Simulation summary

We ran RPBE on ErAu [Pm-3m] and found that its lattice constant a is 3.605 Å. As measured, it has a = 3.535 Å (diffraction).